* O3-LiFeO2: r2SCAN+U free energy of adsorbed OH 1.49 eV, overpotential of oxygen evolution 0.78 V, free energy of the step from OH to O 2.01 eV
* Cs2MgBr4 in I4/mmm, No. 139: r2SCAN+rVV10 energy of formation -1.9 eV/atom
* BiVO4 in Pbcn: HSE06 energy of formation -2.0 eV/atom
* KMgAsO4 in Pc, No. 7, ISPIN = 1: r²SCAN energy of formation -2.1 eV/atom
* MgCdSn2P4 in I-4, No. 82: r²SCAN volume 25 Å³/atom
* Ca2SiSe4 in Pnma: an estimate of Ce³⁺'s light (r2SCAN+U ΔSCF and a learned potential's force constants) estimated Stokes shift of Ce³⁺ 0.32 eV, estimated width of each of Ce³⁺'s two emission bands at 300 K 218 meV
* full-Heusler Co2TiGa: r²SCAN energy of formation -0.5 eV/atom; vs expt.: formation enthalpy = -217 kJ/mol, or -0.562 eV per atom (give or take 0.027, at 298 K, by direct synthesis calorimetry)
* TaPtTe5 in Pmma, No. 51: r2SCAN+D4 net moment 0.0 μB/atom
* Ba2MgMoO6 in Fm-3m: r2SCAN+U density 6.14 g/cm³, energy above competing phases -39 meV/atom
* Pb2MgO5 in Cmcm, No. 63: r²SCAN density 7.40 g/cm³, energy above competing phases 48 meV/atom, cohesive energy 4.13 eV/atom
* NiAs-type CuSn in P63/mmc, (11-22) surface: r²SCAN adsorption energy of H by r2SCAN 0.091 eV
* BaMgPF in P4/nmm, No. 129: an estimate of Ce³⁺'s light (r2SCAN+U ΔSCF and a learned potential's force constants) estimated Stokes shift of Ce³⁺ 0.18 eV, estimated width of each of Ce³⁺'s two emission bands at 300 K 168 meV